Simulation summary

Within PET-OMAD-S (machine-learned potential), RbLiGa$_2$S$_4$ (I$\bar{4}$) (under biaxial strain of +2% in the (100) plane) is found to have a cell volume per atom of 23.9 Å³/atom.
ordered In$_{0.5}$Al$_{0.5}$S (C2/c) was studied in DFT-PBEsol, where its cell volume per atom equals 23.3 Å³/atom.
ScGaAl$_2$N$_4$ (Pm) (under biaxial strain of -0.5% in the (100) plane) was studied in DFT-r2SCAN, where its cell volume per atom equals 11.5 Å³/atom.
Within DFT (LDA), Sc$_2$Ti$_2$O$_7$ (C2/m) is found to have a cell volume per atom of 12.6 Å³/atom.
Within BEEF-vdW, Mg$_2$ScPd$_2$ (C2/m) is found to have a cell volume per atom of 18.3 Å³/atom.
WRu$_2$Cu (P4/mmm) was studied in DFT-PBEsol, where its cell volume per atom equals 13.6 Å³/atom.
When unstrained CoGa (Pm-3m) is measured, the volume is 11.92 Å³/atom (diffraction). Within DFT-HSE06, B2 CoGa (Pm$\bar{3}$m) (under biaxial strain of +3% in the (111) plane) is found to have a cell volume per atom of 11.9 Å³/atom.
SrNi$_3$Si$_2$ (P6/mmm) was studied in SevenNet-0 (machine-learned potential), where its cell volume per atom equals 15.1 Å³/atom.
Experimentally, unstrained Ta (Im-3m) has a volume of 18.06 Å³/atom (diffraction). bcc tantalum (under biaxial strain of -1% in the (111) plane) was studied in MS-B86bl, where its cell volume per atom equals 17.6 Å³/atom.
LuInSe$_2$ (R3m) (under biaxial strain of -0.5% in the (0001) plane) was studied in PET-MAD-S 1.6 (machine-learned potential), where its cell volume per atom equals 27.5 Å³/atom.
Within r²SCAN+rVV10, Sc$_2$RuNi (P4/mmm) (under an applied pressure of 5 GPa) is found to have a cell volume per atom of 15.3 Å³/atom.
When Ni2B (I4/mcm) is measured, the volume is 8.82 Å³/atom (diffraction). Within PET-MAD-S 1.6 (machine-learned potential), dinickel boride (I4/mcm) is found to have a cell volume per atom of 8.6 Å³/atom.
Within MACE-MPA-0 (machine-learned potential), Ba$_3$CaFe$_2$O$_9$ (P$\bar{3}$m1) (remark: not the ground state) is found to have a cell volume per atom of 14.1 Å³/atom.
In experiments on Cr3Si (Pm-3n), the volume is 11.81 Å³/atom (diffraction). trichromium silicide (Fm$\bar{3}$m) was studied in SevenNet-0 (machine-learned potential), where its cell volume per atom equals 11.3 Å³/atom.
Within DFT-PBEsol, SnGe (P63mc) is found to have a cell volume per atom of 28.5 Å³/atom.
Within DFT-PBEsol, TiPdNiGa (F$\bar{4}$3m) is found to have a cell volume per atom of 13.6 Å³/atom.